## triclinic SiO2 (P1), Pd_Si defect (site 2 of 4), sublattice concentration 1/8
DFT-r2SCAN results
theoretical max. energy gap near EF: 3.196 eV
theoretical energy gap between occupied and unoccupied states: 0.911 eV
experiment: undoped SiO2 (amorphous, fused silica): band gap = 9.0 eV (298 K)

## hexagonal CsH (P-6m2)
DSH results
theoretical max. energy gap near EF: 5.053 eV
theoretical energy gap between occupied and unoccupied states: 5.053 eV
experiment: CsH (Fm-3m): band gap = 4.4 eV (at zero pressure)

## orthorhombic Cs2PtSSe (Imm2), Rb_Cs defect, doped with 6.25% rubidium
HISS+SOC results
theoretical max. energy gap near EF: 2.664 eV
theoretical energy gap between occupied and unoccupied states: 2.664 eV

## tetragonal InAl4P2As3 (I-4m2), Al_As^× defect (next to 2 Al and 2 In), 30 atoms per supercell
DFT-HSE06 results
theoretical max. energy gap near EF: 0.425 eV
theoretical energy gap between occupied and unoccupied states: 0.000 eV

## monoclinic YScTl2Te4 (P2/m), Tl_Y^× defect, 32 atoms per supercell
revM06 results
theoretical max. energy gap near EF: 1.413 eV

## trirutile-type MgTa2O6, Ge_O defect (site 1 of 2), sublattice concentration 1/24
DFT-HSE06 results
theoretical max. energy gap near EF: 2.460 eV
theoretical energy gap between occupied and unoccupied states: 1.324 eV
experiment: undoped MgTa2O6 (P42/mnm): band gap = 4.28 eV (absorption edge in optical transmission)

## In2Si2P3Br3, Cd_In defect in a sheet, doped with 25% cadmium
PBEsol+D3(BJ) results
theoretical max. energy gap near EF: 1.487 eV
theoretical energy gap between occupied and unoccupied states: 0.000 eV

## triclinic InGa5Sb6 (P1)
DFT-HSE06 results
theoretical max. energy gap near EF: 0.535 eV
theoretical energy gap between occupied and unoccupied states: 0.535 eV

## thortveitite-type Sc2Si2O7, Se_Sc defect, sublattice concentration 1/8
DFT-HSE06 results
remark: doubtful
theoretical max. energy gap near EF: 2.159 eV

## orthorhombic CsK2CdF5 (Immm), V_F^× defect (next to 1 Cd), 36 atoms per supercell
r²SCAN+rVV10 results
theoretical max. energy gap near EF: 3.307 eV
theoretical energy gap between occupied and unoccupied states: 0.863 eV

## geikielite (MgTiO3) (R-3), W_Ti defect, sublattice concentration 1/8
DFT-HSE06 results
theoretical max. energy gap near EF: 3.839 eV
theoretical energy gap between occupied and unoccupied states: 1.119 eV
total spin moment ms of the cell: 2 μB
highest spin magnetic moment among all atomic sites: 1.323 μB
experiment: undoped MgTiO3 (R-3): band gap = 3.7 eV (298 K)

## Cd3ZnSe2Te2 (Pmm2)
LC-ωPBE results
theoretical max. energy gap near EF: 5.761 eV
theoretical energy gap between occupied and unoccupied states: 5.761 eV